Calculated properties

| Crystal | Symmetry | System | Theory | Calculated bandgap [eV] | experiment |
|---|---|---|---|---|---|
| half-Heusler NiMnSb | F-43m | (110) surface, 6.2 Å film | GGA-PBEsol | 0.00 | bulk NiMnSb (C1_b half-Heusler, F-43m): band gap = 0 eV (metallic, no gap) |
| epsilon-FeSi-type NiSi(0 0 1) surface | - | 6.8 Å thick | vdW-DF-cx | 0.00 | bulk NiSi (Pnma): band gap = 0 eV (metallic, no gap) |
| NaAgGa2Br8 | No. 38 | - | PBE0 | 4.79 | - |
| TaTiC2(1 1 0) surface | No. 123 | 10.9 Å thick | revPBE | 0.00 | - |
| cooperite (PtS) | - | (1 0 1) surface, 9.2 Å thick | PBE0@PBE | 2.02 | bulk PtS (P42/mmc): optical gap = 0.8 eV (298 K) |
| Sn2TeS2Se | No. 8 | ultrathin sheet, 1-layer-thick film | vdW-DF-cx | 0.00 | - |
| GeSi3 | P3m1 | (11-20) surface, 5.8 Å film, hydrogen-capped | DFT-LDA | 2.10 | - |
| Hf3S4Se2 | Cm | sheet, 2 layers | PBE0@PBE | 2.21 | - |
| Hf2TiSnS8 | Cm | - | r²SCAN | 0.59 | - |
| NaCu3TiSe4 | No. 215 | - | HSE | 2.42 | - |
| CaMgSi | Pnma | (010) surface, 8.8 Å film | revPBE+D3(BJ) | 0.35 | bulk CaMgSi (Pnma): band gap = 0.26 eV (photoemission) |
| In2AlGaO6 | R3 | - | HSE06@PBE | 3.79 | - |
| K2RbCl3 | I4/mmm | (110) surface, 12.7 Å film | HSE06@PBE | 6.18 | - |
| GaF3(10-10) surface | No. 167 | 5.7 Å thick | HSE06@PBE | 6.01 | bulk GaF3 (R-3c): band gap = 9.8 eV |
| Fe2Co5 | No. 12 | - | GGA-PBE | 0.00 | - |
| MgAgAs-type ScAuSn(1 1 0) surface | - | 11.5 Å thick | HSE | 0.00 | - |